DFT results

## SnTi₂ (#194)
PBEsol results
bulk modulus: 125 GPa

## AsSY (#62)
r2SCAN results
bulk modulus: 88 GPa

## Cl₂Gd (#194)
r²SCAN+rVV10 results
bulk modulus: 27 GPa

## C₂N₄Ti₉ (#165)
PBEsol results
bulk modulus: 234 GPa

## FeMn₃O₁₄Sr₆ (#38)
r2SCAN results
bulk modulus: 149 GPa

## Ho₅Os₂Te₂ (#63)
r2SCAN results
bulk modulus: 34 GPa

## Ag₄Se₅Sn (#2)
r²SCAN+rVV10 results
bulk modulus: 28 GPa

## AsAuF₆O₂S (#14)
r2SCAN results
bulk modulus: 8 GPa

## MoP₂Ru₃ (#26)
r2SCAN results
bulk modulus: 272 GPa

## Ga₂Nb (#141)
r2SCAN results
bulk modulus: 139 GPa

## AsGa₂Se (#123)
r²SCAN+rVV10 results
bulk modulus: 81 GPa

## As₂CaRh (#63)
r2SCAN results
bulk modulus: 91 GPa

## YbMn2Sb2 (P-3m1)
r2SCAN results
bulk modulus: 49 GPa
lab value: bulk modulus = 42.17 GPa (single crystal, single-crystal XRD in a diamond anvil cell)

## B₂Ru₂Si (#139)
r2SCAN results
bulk modulus: 301 GPa

## GaIr₃La₆ (#11)
r2SCAN results
bulk modulus: 53 GPa

## NiO₄S (#63)
r²SCAN+rVV10 results
bulk modulus: 101 GPa

## AlBaHSi (#156)
r2SCAN results
bulk modulus: 53 GPa

## AgCeO₁₂P₄ (#14)
r²SCAN+U results
bulk modulus: 51 GPa

## Sr5Ti5O13 (P-1)
r2SCAN results
bulk modulus: 140 GPa

## Hf₃Li₄S₈ (#166)
r²SCAN+rVV10 results
bulk modulus: 55 GPa

## BaCaSn (#62)
r²SCAN+rVV10 results
bulk modulus: 31 GPa

## PdGa (P213)
LDA results
bulk modulus: 170 GPa

## N₃Sc₂Zr₂ (#12)
r2SCAN results
bulk modulus: 178 GPa

## Mo₃Nb₈O₃₂Ru (#1)
r2SCAN results
bulk modulus: 138 GPa

## ErRh3Zn2 (P-3m1)
r2SCAN results
bulk modulus: 162 GPa

## Mg₄SeTe₃ (#121)
r²SCAN+rVV10 results
bulk modulus: 41 GPa

## Sr3InO (Pm-3m)
r2SCAN results
bulk modulus: 43 GPa

## AgF₄₈In₈P₇ (#1)
r2SCAN results
bulk modulus: 8 GPa

## ZrOs (Pm-3m)
r2SCAN results
bulk modulus: 220 GPa

## AgBO₄Zn₂ (#14)
r²SCAN+rVV10 results
bulk modulus: 81 GPa

## MnPt₆Ta (#123)
r2SCAN results
bulk modulus: 249 GPa

## Hf₃₆P₁₇RhSn₁₈ (#164)
r2SCAN results
bulk modulus: 120 GPa